First-principles data

| formula | space group | measured | functional | result |
|---|---|---|---|---|
| CaGdRu2O6 | Pmn2_1, #31 | - | DFT (r2SCAN) | density ρ 7.14 g/cm^3; energy above the convex hull of competing phases 27 meV/atom; cohesive energy per atom 5.81 eV/atom; density of states at the Fermi energy 0.34 per eV per atom |
| LiCoGe | P-3m1, #164 | - | a learned potential, on a structure that the potential relaxed and DFT didn't | mean atomic volume of the structure optimised with a machine-learned potential and not with DFT 11.95 Å^3/atom; ΔE_f with both energy and relaxation from an ML potential instead of DFT -0.236 eV/atom; machine-learned force field energy above the hull of competing phases (MLFF-optimised geometry, not optimised by DFT) 53 meV/atom |
| BaHgGeS4 | Ama2, #40 | - | r2SCAN+rVV10 | magnetic moment 0.0 Bohr magnetons per atom |
| U2TcN2 | I4/mmm, #139 | - | DFT (r2SCAN) | magnetic moment 0.6 Bohr magnetons per atom |
| PbMn2O3 | C2/c, #15 | - | r2SCAN+U | E_form -1.7 eV/atom |
| Rb3LiBe4As4 | Cm, #8 | - | r2SCAN+rVV10 | compression modulus 25 GPa |
| CuB2AsS2 | I-4m2, #119 | - | DFT (r2SCAN) | density ρ 4.40 g/cm^3; energy above the convex hull of competing phases 103 meV/atom; cohesive energy per atom 4.39 eV/atom |
| Sr2Co2O5 | Pbam, #55 | - | r2SCAN+U | calculated E_gap 1.6 eV |
| Ni3Sn-type lanthanum trialuminide | P6_3/mmc, #194 | density 4.12 g/cm³ (X-ray density) | DFT (r2SCAN) | density ρ 4.07 g/cm^3; energy above the convex hull of competing phases -29 meV/atom; cohesive energy per atom 4.16 eV/atom; density of states at the Fermi energy 0.34 per eV per atom |
| Si5N2Te2Cl10 | P1, #1 | - | PBE+D3 | magnetic moment 0.0 Bohr magnetons per atom |
| CsMg4Bi3 | P4/mmm, #123 | - | HSEsol | calculated minimum direct energy gap 1.25 eV; density ρ 5.42 g/cm^3; energy above the convex hull of competing phases -47 meV/atom |
| ErCu2In | Fm-3m | volume 17.58 Å³/atom (diffraction) | DFT-PBE | atomic volume 18 Å^3/atom |